Crystal  Space group  experimental value  Method  V/N [Å³/atom]
rhombohedral Na1 Np1 Se1 Te1  R3m  -  r2SCAN+rVV10  29.6
Pd5InS  P4/mmm  -  r2SCAN meta-GGA  15.8
WMoTeSeS2  P3m1  -  r2SCAN+rVV10  20.4
Ca2Pd3AuAs4  P-4m2  -  r2SCAN meta-GGA  19.6
monoclinic Cs5 Ir1 O6  C2/m  -  r2SCAN meta-GGA  22.0
rhombohedral Ce3 K4 Se8 Th1  R-3m  -  r2SCAN+rVV10  30.9
monoclinic Ac2 Cr1 O6 Sc1  P2_1/c  -  r2SCAN+U  13.1
monoclinic Nb6 Ta3 Ti1  P2_1/m  -  r2SCAN meta-GGA  17.9
tetragonal Al1 Nb1 Pd1 Ti1  P4mm  -  r2SCAN meta-GGA  16.0
monoclinic As1 Ba2 Bi1 Sn1  P2_1/m  -  r2SCAN+rVV10  39.3
hexagonal Cr3 K1 Se3  P6_3/m  -  r2SCAN meta-GGA  23.1
CaZr2Zn9  R-3m  -  r2SCAN meta-GGA  16.7
GaP  P42/mnm  GaP (F-43m): volume = 20.24 Å³/atom (diffraction)  r2SCAN meta-GGA  21.4
NaMn2Se3  P-3m1  -  r2SCAN meta-GGA  20.9
orthorhombic As1 Te1 Y1  Pnma  -  r2SCAN+rVV10  25.1
cubic Cs3 Ta1 Te4  I-43m  -  r2SCAN+rVV10  46.8